When zirconium pentatelluride in Cmcm is calculated with rev-vdW-DF2, the density is 6.02 g/cm3, the energy relative to competing phases is -6 meV per atom and the electronic density of states at the Fermi level N(EF) is 0.06 per eV per atom. Experiment gives ZrTe5 (Cmcm) a density of 6.102 g/cm³ (X-ray lattice constants).
We ran r²SCAN on CaMn2Ge2 in I4/mmm and found that its maximum magnetic moment on an individual atom is 3.68 μB, its magnetization is 0.00 T, its absolute DOS spin polarization at EF is 0.00 % and its energy gain of the FM state over the most stable alternative spin configuration is -185.4 meV per magnetic atom. Experimentally, it has an ordered moment of 2.7 μB (for Mn, 2 K, neutron diffraction).
When CaAl2Si2-type BaCd2As2 in P-3m1 is calculated with HSE06, the calculated direct gap Eg^dir is 0.99 eV and the calculated electronic band gap Eg with SOC included is 0.87 eV. When BaCd2As2 (P-3m1) is measured, the band gap is 0.73 eV (powder, photoluminescence).
We ran r²SCAN on Nb5H4 in I4/m and found that its shear elastic modulus is 55 GPa and its Young modulus is 150 GPa.
We ran r2SCAN+rVV10 on BaSiTeO6 in P312 and found that its E_form is -2.35 eV atom⁻¹.
We ran r²SCAN on a (231)-oriented surface of MnAl₄ in I4/m and found that its E_surf is 1.14 J/m².
We ran HSE06 on Rb₂Te₅ in C2/m and found that its calculated direct gap Eg^dir is 1.09 eV and its calculated electronic band gap Eg with SOC included is 0.75 eV.
We ran G0W0@r2SCAN, before the exciton on CdZn₃S₄ in P-43m and found that its calculated fundamental gap from G0W0 without electron–hole interaction is 3.16 eV.
We ran r2SCAN+DMFT at 600 K with a fixed double counting, paramagnetic on Fe₃Rh₄Ga in P4/mmm and found that its band gap of the paramagnetic state from DMFT is 0.0 eV, its highest DMFT-calculated instantaneous local moment along the quantization axis is 3.07 μB and its maximum persistent local magnetic moment along one axis in the paramagnetic state (DMFT) is 2.92 μB.
We ran r²SCAN on MnPd₆Bi in P4/mmm and found that its density is 11.68 g/cm3, its energy relative to competing phases is 2 meV per atom, its E_coh is 4.07 eV atom⁻¹ and its electronic density of states at the Fermi level N(EF) is 0.56 per eV per atom.
When Pt₅AlP in P4/mmm is calculated with r²SCAN, the E_form is -0.66 eV atom⁻¹.
We ran r²SCAN on LiAg2F4 in Fddd and found that its density is 5.29 g/cm3, its energy relative to competing phases is 43 meV per atom, its E_coh is 3.30 eV atom⁻¹ and its electronic density of states at the Fermi level N(EF) is 0.24 per eV per atom.
We ran AMSET (on r2SCAN's bands) on Cd₅Te₄Se in P3m1 and found that its electron mobility in the cell is 352.4 cm2/V·s and its μh in the photovoltaic cell is 67.9 cm2/V·s.
We ran r²SCAN on Li₃SrPd in P2₁/m and found that its E_form is -0.23 eV atom⁻¹.
When a (101)-oriented surface of aragonite-type lanthanum orthoborate is calculated with r²SCAN, the IP is 5.70 eV.
We ran r²SCAN on Sr₂Sc₂(B₂O₅)(BO₃)₂ in P-1 and found that its bulk elastic modulus is 114 GPa.
When Ni2V4O9 in Cc is calculated with r2SCAN+U, the bulk elastic modulus is 211 GPa.
We ran r²SCAN on Ruddlesden-Popper Sr3Fe2O6 in I4/mmm and found that its magnetic moment is 0.00 μ_B/atom.
When Ca₄ZnO₅ in C2/m is calculated with GW (G0W0@r2SCAN), the calculated electronic band gap is 5.55 eV.
We ran r2SCAN+U on Al₂VO₅ in C2/c and found that its density is 3.46 g/cm3 and its energy relative to competing phases is 321 meV per atom.
When Cs2NaSb in Fm-3m is calculated with r2SCAN+rVV10, the density is 3.74 g/cm3, the energy relative to competing phases is 274 meV per atom and the E_coh is 1.67 eV atom⁻¹.
When BaZnOSe in P6₃mc is calculated with r2SCAN+rVV10, the magnetic moment is 0.00 μ_B/atom.
We ran r2SCAN+U on NaDyTi₂O₆ in Imm2 and found that its atomic volume is 11.0 Å^3/atom.
When the (40-1) surface of Pd5Au7 in C2/m is calculated with r²SCAN (remark: perhaps lowered by a distortion), the E_surf is 1.23 J/m².
When Mn₃P in I-4 is calculated with r²SCAN, the bulk elastic modulus is 76 GPa.
When TiMo₃B₄ in Amm2 is calculated with r²SCAN, the magnetic moment is 0.00 μ_B/atom.
We ran r²SCAN on Fe₅Ni₇ in P4/mmm (remark: not an altermagnet) and found that its current spin polarization along the optimal direction is 0.00 %, its largest altermagnetic splitting between spin-up and spin-down bands is 0.00 eV and its average altermagnetic (AM) splitting of opposite-spin bands is 0.000 eV.
We ran r²SCAN on the (001) surface of orthorhombic BaSi2 in Pnma and found that its IP is 3.27 eV.
We ran HSE06 on orthorhombic antiperovskite Sr₃SiO and found that its calculated direct gap Eg^dir is 0.70 eV. When it is measured, the optical gap is 0.84 eV (from a Tauc plot for a direct gap, at room temperature, by diffuse reflectance, on a pressed powder).
When ThIr2 in Fd-3m is calculated with r²SCAN, the shear elastic modulus is 81 GPa and the Young modulus is 215 GPa.
We ran r²SCAN on SrZrP2 in R-3m and found that its shear elastic modulus is 55 GPa and its Young modulus is 134 GPa.
We ran r²SCAN on Sr₃Ni₂H₉ in P-3m1 and found that its calculated electronic band gap is 0.00 eV.